First-principles data

[DFT (r2SCAN)] InAl₃Sb₄ [#156], biaxial ε_∥ = +1%, (112̄0) plane: lowest zone-center optical phonon frequency (negative if imaginary) = 35.16 1/cm
[WC] SrCa₂F₆ [#162], biaxial ε_∥ = +1.6%, (0001) plane: elastic strain energy = 1.828 meV per atom, mean in-plane stress σ_∥ (positive = tensile) = 1.110 GPa
[DFT (r2SCAN)] Ga₂BP₃ [#156], uniaxial strain ε = -1.2% along [0001]: elastic strain energy = 1.852 meV per atom, uniaxial stress (tension positive) = -2.849 GPa
[DFT-PBEsol] CsRbAu₂Te₂Se₄ [#5], uniaxial strain ε = +0.5% along [100]: lowest zone-center optical phonon frequency (negative if imaginary) = 20.28 1/cm
[TASK] MnHgCl₂ [#12]: harmonic average of the effective mass of holes over crystal directions = 0.902 m0, largest local spin magnetic moment μ_spin = 4.602 μ_B
[BLYP] Co₄PtNi [#191], P = 9 GPa: magnetic moment per atom = 1.3 Bohr magnetons per atom
[DFT (r2SCAN)] Sc6Ir3Ni2Pd [Cmmm]: ΔH_f = -0.9 eV/atom
[r2SCAN+D3(BJ)] ZrSb₂O₆F₂ [#164]: ΔH_f = -2.1 eV/atom
[DFT-PBEsol] InGa5As3Sb3 [P3m1], +2.4% biaxial strain in the (0001) plane: cell volume per atom = 27 Å^3/atom
[PET-OMAD-S (machine-learned potential)] TaMo₂Ga [#123]: stiffness matrix element C44 = 68.71 GPa, Poisson's ratio from the Hill-averaged bulk and shear moduli = 0.343, polycrystalline longitudinal elastic wave velocity v_l = 5.048 km s⁻¹, transverse acoustic velocity v_T in polycrystalline form = 2.469 km s⁻¹, Debye temperature (elastic) = 330.6 K
[DFT-PBEsol] NbPdAl [#107], lattice fixed to that of NbPdGa: e-ph resistivity at room temperature (I ∥ ab) = 11.39 μΩ·cm, phonon contribution to the c-axis resistivity at room temperature = 13.93 μΩ·cm, λ = 0.190, electronic mean free path at room temperature = 15.77 nm
[r2SCAN+SOC] Cs₂ZnGeCl₆ [#225] (remark: doubtful: the cell's symmetry or starting geometry may have kept it from a lower structure): calculated electronic band gap = 2.2 eV
[hybrid DFT (HSE06)] Pd₅AuAg₂ [#10]: ΔH_f = -0.1 eV/atom
[PBEsol+SOC] ZrCu₂Hg [#225]: lowest zone-center optical phonon frequency (negative if imaginary) = 130.8 1/cm
[r2SCAN+rVV10] WV₃S₆Te₂ [#156]: magnetic moment per atom = 0.2 Bohr magnetons per atom
[PBEsol on HSE06 bands+SOC] SrTiN₂ [#129] (remark: doubtful: differences from other cells or methods may come from unequal k-meshes, smearings or other settings): direction-averaged μ_e at room temperature = 153.8 cm²/(V s), basal-plane electron mobility at room temperature = 230.6 cm²/(V s), 300 K electron mobility along the crystallographic c-axis = 0.034 cm²/(V s), μ_p at room temperature (isotropic average) = 81.81 cm²/(V s), μ_h (⊥ c, 300 K) = 103.2 cm²/(V s), hole mobility along the c axis at room temperature = 38.93 cm²/(V s)
[rev-vdW-DF2] PtSe₂Br₆ [#2] (remark: without LO-TO splitting): maximum zone-center phonon frequency (no LO-TO splitting) = 261 1/cm
[hybrid DFT (HSE06)] ScSnIO₆ [#149], +2.4% biaxial strain parallel to (0001), zero out-of-plane strain: calculated electronic band gap = 2.4 eV
[DSH] NaLuPoTe [#166]: calculated electronic band gap = 1.9 eV
[DFT-PBEsol] TlMgYCl₆ [#149]: Debye temperature (elastic) = 162.6 K
[GW (G0W0 from PBE)] Ba₂H₃Br [#164]: calculated electronic band gap = 3.6 eV
[PET-OMAD-S+D3(BJ) (machine-learned potential)] BaMgSnSe₄ [#125]: stiffness matrix element C44 = 8.24 GPa, Poisson's ratio from the Hill-averaged bulk and shear moduli = 0.282, polycrystalline longitudinal elastic wave velocity v_l = 2.990 km s⁻¹, transverse acoustic velocity v_T in polycrystalline form = 1.648 km s⁻¹, Debye temperature (elastic) = 179.0 K
[hybrid DFT (HSE06)] Cd₂GeSiAs₄ [#82], P = 3 GPa: calculated lowest direct band-gap energy E_dir = 1.209 eV
[AM05] HfTi₂Au₂NiAl₃ [#38]: cell volume per atom = 16 Å^3/atom
[LAK] BaPt₂As [#122] (remark: doubtful): N(E) within ~0.2 eV of E_F = 0.273 states/eV per atom
[DFT-PBEsol] W₆GeSi₂ [#189], lattice fixed to that of Ti₆GeSi₂: average nearest-neighbour interatomic distance = 2.583 Å, average distance from the W site to its first coordination shell = 2.749 Å
[BEEF-vdW] L12 Pt3Pb [Pm-3m]: calculated electronic band gap = 0.0 eV
[HISS] Fr₄Na₄Te₃Se [#107], uniaxial strain ε = +2% along [110]: cell volume per atom = 40 Å^3/atom
[PBEsol+U] Sr2BiTaO6 [Fm-3m] (remark: without LO-TO splitting): maximum zone-center phonon frequency (no LO-TO splitting) = 843 1/cm
[DFT (r2SCAN)] CaWO4 [I41/a], -2% uniaxial strain along [001]: cell volume per atom = 13 Å^3/atom [observed: unstrained CaWO4 (I41/a): volume = 13.02 Å³/atom (298 K, diffraction)]
[TM] BaB₂GeO₆ [#148], uniaxial strain ε = +1.5% along [0001]: cell volume per atom = 12 Å^3/atom
[DFT (LDA)] ZrTa₂C₂ [#71] (remark: doubtful: it includes the strain energy of another functional's geometry): ΔH_f = -0.7 eV/atom